compound  symmetry  system  method  atomic volume [Å³/atom]  experimental value
CaLaTi2O6  Fm-3m  P = 3 GPa  r2SCAN meta-GGA  11.6  -
InGa4Sb5  R3m  -1% biaxial strain in the (0001) plane  PET-OMat-S (machine-learned potential)  30.8  -
Cd2MnO4  Fmmm  -  DFT (PBEsol)  11.2  -
zinc-blende CdSe  F-43m  -  optB86b-vdW  29.1  CdSe (P63mc): volume = 28.05 Å³/atom (diffraction)
Mn2AlB  Pmn21  -  DFT (PBEsol)  10.8  -
Sr2HfGeO6  Fm-3m  -  r2SCAN meta-GGA  12.3  -
LiAlO2  P63/mmc  -  vdW-DF-C09  10.0  LiAlO2 (P41212): volume = 10.52 Å³/atom (diffraction)
2H-WS2  P63/mmc  -  rev-vdW-DF2  18.0  volume = 17.68 Å³/atom (diffraction)
Co4AgCu3  I4/mmm  uniaxial strain ∥ [001]: +1.6%  DFT (PBE)  12.3  -
gamma-Fe2SiO4  Fd-3m  -  PET-OMat-S (machine-learned potential)  10.3  volume = 9.98 Å³/atom (293 K, diffraction)
K2MoCl6  Fm-3m  +1.5% isotropic strain within the (111) plane  DFT (PBEsol)  25.8  unstrained K2MoCl6 (Fm-3m): volume = 26.55 Å³/atom (diffraction)
L10 NiZn  -  +2% isotropic strain within the (001) plane  DFT (PBE)  12.2  unstrained NiZn (P4/mmm): volume = 12.19 Å³/atom (diffraction)
L10 TiGa  P4/mmm  -  DFT (PBE)  15.8  -
Ag6InSi  P4/mmm  -  PET-OMat-S (machine-learned potential)  18.0  -
Cu2GeSe3  Cc  -  SevenNet-l3i5 (machine-learned potential)  22.3  volume = 21.48 Å³/atom (293 K, diffraction)
InBSb2  R3m  -  DFT (PBEsol)  25.3  -